Computed values

[HISS] Rh₂Mo (No. 63), lattice parameters set to MoPd₂ values: calculated band-gap energy = 0.00 eV [lab value: unstrained Rh2Mo (ε, hexagonal, P63/mmc): band gap = 0 eV (a metal, no gap)]
[HSE] CuTi₂B₂ (No. 127): calculated band-gap energy = 0.00 eV
[HSE] ZnRh₂TiLa (No. 119), lattice parameters set to LaTiPt₂Zn values: calculated band-gap energy = 0.00 eV
[HSE] NbCrSr₂O₆ (No. 12), uniaxial strain ε = +3% along [010] (remark: not the ground state): calculated band-gap energy = 3.28 eV [lab value: unstrained NbCrSr2O6 (Fm-3m): band gap = 2.36 eV (diffuse reflectance)]
[HSE] CaPdF6 (Fm-3m), +1% biaxial strain in the (111) plane: calculated band-gap energy = 4.33 eV
[HSE] TiPtSn (F-43m), on the lattice of TiPtGe: calculated band-gap energy = 1.53 eV
[evGW@r2SCAN] ordered In₀.₂₅Ga₀.₅Al₀.₂₅Sb (No. 82): calculated band-gap energy = 1.22 eV
[LDA] AlB₄N₃P₂ (No. 160), biaxially strained by -3% in the (0001) plane: calculated band-gap energy = 0.00 eV
[HSEsol] Mn2Co4In3Ga3 (I4/mmm): calculated band-gap energy = 0.00 eV
[HSE] GaCu₂Pd (No. 123): calculated band-gap energy = 0.00 eV
[SCAN+rVV10] Al₂Ca₃As₄ (No. 15), biaxially strained by +2.4% in the (010) plane: calculated band-gap energy = 1.46 eV
[HSE] AuMn (No. 123): calculated band-gap energy = 0.00 eV [lab value: AuMn (phase not stated): band gap = 0 eV (metallic, no gap)]